Computed values

1. ZrMo2N3 (P63/mcm): DFT-PBEsol K0 329 GPa
2. CrB2 (P63/mmc), neutral B vacancy (site 3 of 3), 48-atom cell: DFT (r2SCAN) (remark: doubtful: the cells may be in different spin or electronic states, so their differences needn't come from the stated change) D(E) averaged from about 0.4 eV below to about 0.4 eV above EF 0.321 states/eV per atom, total spin magnetic moment of the cell 2.613 Bohr magnetons
3. Li2TaO3 (C2/m), (010) surface, 8.8 Å film: WC (remark: doubtful: it includes the strain energy of another functional's geometry) surface energy σ 1.9 J m-2
4. SnHfSe3 (P21/m), 2D slab, 1 ML: N12-SX computed band-gap energy 0.7 eV
5. (0001) MnFe3 surface (P63/mmc), film thickness 3.9 Å: TM D(E) averaged from about 0.2 eV below to about 0.2 eV above EF 1.139 states/eV per atom, near-EF spin polarization -62.03 %, maximum atom-resolved spin moment 3.882 Bohr magnetons
6. CdF2 (P42/mnm), Zn at the Cd position (Zn_Cd), 1 of 8 replaced: vdW-DF2 computed maximum bandgap in the neighbourhood of the Fermi energy 2.963 eV, computed gap between the highest occupied and lowest unoccupied levels 2.963 eV [experiment: undoped CdF2 (Fm-3m): band gap 7.8 eV (an indirect gap, at an unstated temperature)]
7. (100) Ca4Zn3In surface (I4/mmm), film thickness 10.4 Å: hybrid DFT (HSE06) (remark: doubtful) D(E) averaged from about 0.2 eV below to about 0.2 eV above EF 0.401 states/eV per atom
8. PbCd2HgSe4 (I-42m): MACE-MPA-0 (machine-learned potential) atomic volume 33 Å^3/atom
9. SnPt2STe4Se (Cm): r2SCAN+D3(BJ) computed band-gap energy 0.0 eV
10. GdTaO4 (P2/c), Cr substituting for Ta, 1 in 4: DFT-PBEsol substitution energy 4.7 eV
11. Sr3Fe2O7 (I4/mmm), C at the O position (C_O) (site 1 of 3), 1 of 28 replaced: DFT-PBEsol substitution energy 5.8 eV
12. MnCo2Sn (Fm-3m), W substituting for Mn, 1 in 8: MACE-MPA-0 (machine-learned potential) substitution energy 1.0 eV
13. BaSrAl4O8 (P1): rigid-ion Morse (force field) K0 66 GPa
14. Ta2W, (001)-cut slab, ≈10 Å thick, Ta → Nb substitution at the outermost Ta sites: DFT-PBEsol average nearest-neighbor distance 2.726 angstrom, distance between the outermost atomic planes 7.876 angstrom, separation between a replacement atom and the closest atom in the rest of the thin film 2.703 angstrom
15. Zr3Pd4 (R-3), In at the Pd position (In_Pd) (site 2 of 3), 1 of 16 replaced: HISS D(E) averaged from about 0.4 eV below to about 0.4 eV above EF 0.480 states/eV per atom
16. ordered Hf0.5Zr1.5AlC (P3m1): DFT-PBEsol D(E) averaged from about 0.4 eV below to about 0.4 eV above EF 0.383 states/eV per atom
17. AuCuInSn3 (P3m1), Ga at the Sn position (Ga_Sn) (site 4 of 6), 1 of 18 replaced: DFT (LDA) D(E) averaged from about 0.4 eV below to about 0.4 eV above EF 0.387 states/eV per atom
18. Cd4Zn3SeTe6 (R3m), neutral Cd vacancy (site 1 of 4), 42-atom cell, from the pure elements: MACE-MPA-0+D3(BJ) (machine-learned potential) E_form 1.6 eV
19. KRhSe2 (P-3m1): DFT-PBEsol K0 59 GPa
20. SrMg2I6 (C2/m), 2D slab, 1 ML: DFT (LDA) CBM depth below vacuum 2.9 eV
21. (110) ordered Rb0.2Na0.8I surface (C2/m), film thickness 8.8 Å: hybrid DFT (HSE06) computed band-gap energy 4.4 eV
22. Y4Ni4Ga (C2/m): DFT (r2SCAN) D(E) averaged from about 0.4 eV below to about 0.4 eV above EF 0.795 states/eV per atom
23. Fe4Co3Pd (I41/amd): EAM (force field) K0 186 GPa
24. Mo2NiAl5 (P4/mmm), neutral Ni on the Al site (Ni_Al) (next to 8 Al and 4 Mo), 32-atom simulation cell: DFT-PBEsol D(E) averaged from about 0.4 eV below to about 0.4 eV above EF 0.754 states/eV per atom